{"formula": "ordered Hf₀.₅Ti₀.₅B", "sg": "P2₁/m, monoclinic", "xc": "DFT-PBE", "density of states within about 0.2 eV of the Fermi energy [states/eV per atom]": 0.509}
{"formula": "La₃Pb", "sg": "Pm3̄m, cubic", "xc": "DFT (LDA)", "average volume per atom [Å3/atom]": 30.9}
{"formula": "tantalum monophosphide", "sg": "I4₁md, tetragonal", "xc": "DFT-PBE", "elastic stiffness coefficient c44 [GPa]": 116.5, "Voigt-Reuss-Hill Poisson ratio ν_VRH": 0.254, "aggregate compressional wave velocity VP [km s⁻¹]": 5.742, "polycrystalline shear wave velocity [km s⁻¹]": 3.298, "elastic Debye temperature θD [K]": 434.2}
{"formula": "Au₂BaSe₂", "sg": "I4/mmm, tetragonal", "xc": "DFT-PBE", "heat of formation [eV/atom]": -0.67}
{"formula": "GaInNSb", "sg": "R3m", "xc": "rVV10", "remark": "doubtful", "mean Fermi speed [10⁵ m/s]": 8.797}
{"formula": "O₆RuSr₂Ti", "sg": "P4/mmm, tetragonal", "xc": "DFT (LDA)", "remark": "doubtful", "net magnetization [μB per atom]": 0.02}
{"formula": "O₆Si₂Sn", "sg": "C2, monoclinic", "case": "+1.6% (001) biaxial strain, out-of-plane dimension fixed", "xc": "rigid-ion Morse (force field)", "strain-induced change in total energy [meV/atom]": 1.364, "average of the two in-plane principal stresses (tension taken as positive) [GPa]": 0.955}
{"formula": "Li2TaOsO6", "sg": "R3", "xc": "DFT (LDA)", "net magnetization [μB per atom]": 0.14}
{"formula": "Nb₂Se₇TeW₂", "sg": "Pm, monoclinic", "case": "-1.5% (001) biaxial strain", "xc": "r2SCAN+D3(BJ)", "density of states within about 0.4 eV of the Fermi energy [states/eV per atom]": 0.424, "strain-induced change in total energy [meV/atom]": 6.347, "average of the two in-plane principal stresses (tension taken as positive) [GPa]": -3.211}
{"formula": "LiO₂P", "sg": "R3̄m, rhombohedral", "xc": "DFT-PBE", "average volume per atom [Å3/atom]": 9.9}
{"formula": "wurtzite InP", "sg": "P63mc", "xc": "GFN1-xTB (tight binding)", "Hill-averaged shear modulus GH [GPa]": 25.49, "Young's modulus (Voigt–Reuss–Hill average) [GPa]": 67.94, "elastic stiffness coefficient c11 [GPa]": 103.3, "elastic stiffness coefficient c12 [GPa]": 51.99, "elastic stiffness coefficient c13 [GPa]": 43.19, "elastic stiffness coefficient c33 [GPa]": 126.6, "expt.": "InP (F-43m): Young's modulus = 86 GPa; InP (zincblende, F-43m): shear modulus = 36.5 GPa (isotropic polycrystal average)"}
{"formula": "ordered Sn₀.₅Si₀.₅O₂", "sg": "P2₁, monoclinic", "xc": "PBE0@PBE", "calculated band-gap energy [eV]": 4.97}
{"formula": "NbSiTa", "sg": "Ima2, orthorhombic", "xc": "MACE-MPA-0 (machine-learned potential)", "wavenumber of the lowest-lying optical phonon at the Brillouin zone centre (negative if imaginary) [cm⁻¹]": 88.88}
{"formula": "ordered W₀.₅Mo₀.₅O₃", "sg": "I4/mmm, tetragonal", "case": "-1.5% (100) biaxial strain", "xc": "DFT-PBEsol", "strain-induced change in total energy [meV/atom]": 8.546, "average of the two in-plane principal stresses (tension taken as positive) [GPa]": -6.361}
{"formula": "C₄HfNbSi₂", "sg": "P3m1, trigonal", "case": "+1.5% strain along [0001], no Poisson relaxation", "xc": "DFT (LDA)", "density of states within about 0.4 eV of the Fermi energy [states/eV per atom]": 0.269}
{"formula": "t-platinum dibismuthide", "case": "-1.2% (0001) biaxial strain", "xc": "DFT-PBE", "lattice parameter a [Å]": 6.609, "c [Å]": 6.399, "crystal density [g/cm³]": 12.62, "⟨dNN⟩ [Å]": 2.816, "shortest Bi nearest-neighbour distance [Å]": 2.776, "maximum distance from Bi to its first-shell neighbors [Å]": 2.866, "expt.": "unstrained PtBi2 (pyrite, Pa-3): density = 13.526 g/cm³ (298 K); unstrained PtBi2 (trigonal layered, noncentrosymmetric P31m): a = 6.571, c = 6.171 Å (single crystal, single-crystal X-ray diffraction)"}
{"formula": "ordered Al₀.₅Ga₀.₅P", "sg": "P4̄m2, tetragonal", "xc": "DFT-PBEsol", "heat of formation [eV/atom]": -0.49}
{"formula": "zinc-blende ZnS", "sg": "F4̄3m, cubic", "case": "+2% (001) biaxial strain, out-of-plane dimension fixed", "xc": "GW (G0W0 from LDA)", "calculated direct gap Eg,dir [eV]": 3.143, "expt.": "unstrained ZnS (sphalerite, F-43m): band gap = 3.6 eV (at Γ)"}
{"formula": "cristobalite-like boron orthophosphate", "case": "+0.75% (001) biaxial strain", "xc": "HSE06@PBE", "calculated direct gap Eg,dir [eV]": 9.717}
{"formula": "GaO₂Rb", "sg": "Fd3̄m, cubic", "xc": "HSE06@PBE", "calculated direct gap Eg,dir [eV]": 4.297}
{"formula": "K2WO4", "sg": "C2/m", "case": "-0.8% biaxial strain in the (001) plane", "xc": "PET-OMAD-S (machine-learned potential)", "remark": "without LO-TO splitting", "highest optical phonon frequency at Γ [cm⁻¹]": 918, "expt.": "unstrained K2WO4 (C2/m): highest zone-centre phonon = 927 cm⁻¹ (powder, Raman spectroscopy)"}
{"formula": "ordered Rb₀.₅K₀.₅Cu", "sg": "Fm3̄m, cubic", "case": "P = 2 GPa", "xc": "DFT-PBEsol", "density of states within about 0.2 eV of the Fermi energy [states/eV per atom]": 0.107}
{"formula": "Al₄O₈Si", "sg": "C2/m, monoclinic", "case": "P = 1.5 GPa", "xc": "DFT-PBEsol", "me* [m0]": 0.40}
{"formula": "Cd₂S₃Zn", "sg": "P3m1, trigonal", "xc": "DFT (LDA)", "average volume per atom [Å3/atom]": 22.4}
{"formula": "wurtzite zinc telluride", "sg": "P6₃mc, hexagonal", "xc": "WC", "average volume per atom [Å3/atom]": 29.0, "expt.": "volume = 27.59 Å³/atom (diffraction)"}
{"formula": "ordered Hf₀.₅Ti₀.₅O₂", "sg": "Pmc2₁, orthorhombic", "case": "+1.5% (100) biaxial strain", "xc": "DFT (r2SCAN)", "remark": "without LO-TO splitting", "highest optical phonon frequency at Γ [cm⁻¹]": 961}
{"formula": "Al₃As₄Ga₅P₄", "sg": "R3m, rhombohedral", "xc": "MACE-MPA-0 (machine-learned potential)", "compression modulus [GPa]": 80}
{"formula": "MoSe₂Te₂W", "sg": "P3m1, trigonal", "case": "P = 3 GPa", "xc": "PBE+D3(BJ)", "lattice parameter a [Å]": 3.348, "c [Å]": 12.86, "crystal density [g/cm³]": 9.213, "⟨dNN⟩ [Å]": 2.587, "shortest Mo nearest-neighbour distance [Å]": 2.524, "maximum distance from Mo to its first-shell neighbors [Å]": 2.699}
{"formula": "InGa3TeSe3", "sg": "P3m1", "case": "-2.4% biaxial strain in the (0001) plane, other dimensions held", "xc": "PBE0@PBE", "calculated direct gap Eg,dir [eV]": 2.148}
{"formula": "ordered IrGe₀.₅Si₀.₅", "sg": "P4/mmm, tetragonal", "xc": "DFT-PBE", "density of states within about 0.2 eV of the Fermi energy [states/eV per atom]": 0.488, "mean Fermi speed [10⁵ m/s]": 5.904}
{"formula": "AlB3N2P2", "sg": "Pmm2", "xc": "hybrid DFT (HSE06)", "calculated band-gap energy [eV]": 1.08}
{"formula": "C₆GeSi₅", "sg": "P31m, trigonal", "xc": "DFT-PBE", "me* [m0]": 0.37}